crystal, symmetry, case, theory, result, expt.
Zr₄MoCoSi₂ (zirconium molybdenum cobalt silicide), "I4/mcm, No. 140", -, r2SCAN, largest site-resolved magnetic moment 0.35 Bohr magnetons; magnetization 0.10 T; magnitude of the spin polarisation P at the Fermi energy 3 %; energetic preference for ferromagnetism over the lowest-lying alternative ordering 7 meV per magnetic atom, -
CsRhSn₄ intermetallic, "I4/mcm, No. 140", -, r2SCAN, total magnetic moment per atom 0.00 Bohr magnetons per atom, -
Sm₂O₂Te, "I4/mmm, No. 139", -, PBE, cell volume per atom 20.7 Å^3/atom, volume 20.23 Å³/atom (diffraction)
Cs₄Ti₂Si₂S₁₁, "P1, No. 1", NM calculation, r2SCAN+rVV10, mass density 2.95 g cm⁻³; cohesive energy 4.28 eV/atom, -
TaRhSn intermetallic, "P6̄2m, No. 189", -, r2SCAN, ΔHf -0.23 eV/atom, -
CsTi2Sb2, I4/mmm, -, "the learned potential PET-MAD, at its own relaxed structure and not DFT's", V (MLIP-relaxed) 31.50 Å^3/atom; energy of formation from structural optimisation using only a machine-learning force field -0.535 eV/atom; MLIP hull distance at the MLIP-optimized geometry 54 meV per atom, -
LiAuO₂ (lithium gold oxide), "C2/m, No. 12", -, r2SCAN, ΔHf -0.57 eV/atom, -
NaSbSe2, P4122, -, r2SCAN+rVV10, total magnetic moment per atom 0.00 Bohr magnetons per atom, -
Tl₃PrTe₄ (thallium praseodymium telluride), "R3̄m, No. 166", -, PBEsol, energy to promote an f electron to empty band states (Hubbard-I limit) 4.6 eV, -
LuZn₃ intermetallic, "Pnma, No. 62", -, r2SCAN, total magnetic moment per atom 0.00 Bohr magnetons per atom, -
LiCuF4, P21/c, -, r2SCAN, r2SCAN-calculated ε_inf 4.27, -
PaO₂Cl, "Cmcm, No. 63", -, r2SCAN+rVV10, total magnetic moment per atom 0.00 Bohr magnetons per atom, -
MgCdSe₂ (magnesium cadmium selenide), "P3m1, No. 156", -, HSEsol, computed direct band gap 2.27 eV; mass density 4.54 g cm⁻³; decomposition energy ΔEd (compound minus competing phases) 15 meV per atom, -
CsMnO3, Pbcm, -, r2SCAN, computed energy band gap 1.18 eV, -
CsLiTeO4, I-4, -, HSE06, cell volume per atom 20.8 Å^3/atom, -
ZrMnNi4, F-43m, -, r2SCAN, largest site-resolved magnetic moment 3.98 Bohr magnetons; magnetization 0.78 T; magnitude of the spin polarisation P at the Fermi energy 44 %; energetic preference for ferromagnetism over the lowest-lying alternative ordering 80.3 meV per magnetic atom, -
Cs2Zn3GaP4, C222, -, r2SCAN, total magnetic moment per atom 0.00 Bohr magnetons per atom, -
LaIr₃B₂ (lanthanum iridium boride), "P6/mmm, No. 191", NM calculation, r2SCAN, mass density 14.70 g cm⁻³; cohesive energy 6.99 eV/atom; electronic DOS g(EF) 0.31 per eV per atom, -
HgHCl, "P4/nmm, No. 129", -, HSE06, computed direct band gap 5.31 eV, -
Cs₅AuSn₄ intermetallic, "I4̄, No. 82", -, r2SCAN, ΔHf -0.37 eV/atom, -
Bi2NiMnO6, P21/c, -, r2SCAN+U, ΔHf -1.50 eV/atom, -
ScV₂H₇ (scandium vanadium hydride), "I4₁md, No. 109", -, r2SCAN, mass density 3.89 g cm⁻³; decomposition energy ΔEd (compound minus competing phases) 122 meV per atom; cohesive energy 3.26 eV/atom; electronic DOS g(EF) 0.31 per eV per atom, -
NiMnFe₂O₆ (nickel manganese iron oxide), "R3, No. 146", -, PBE, cell volume per atom 9.8 Å^3/atom, -
Hg₂OBr, "C2/c, No. 15", -, r2SCAN+D4, cell volume per atom 21.5 Å^3/atom, -